Computed values

[PET-OMat-S (machine-learned potential)] orthorhombic Nb-Ir compound Nb5Ir in #65: mean atomic volume = 18 Å³/atom
[DFT (r2SCAN)] tetragonal scandium gallium aluminum nitride (ScGa2AlN4) in #111, -0.8% (100) biaxial strain: mean atomic volume = 12 Å³/atom
[PET-MAD-S 1.6+D3(BJ) (machine-learned potential)] orthorhombic perovskite yttrium indium oxide, external pressure of 6 GPa: mean atomic volume = 12 Å³/atom; vs experimental value: YInO3 (P63cm) at ambient pressure: volume 13.86 Å³/atom (diffraction)
[GFN1-xTB (tight binding)] tetragonal indium aluminum phosphide (In4AlP5) in #119: mean atomic volume = 25 Å³/atom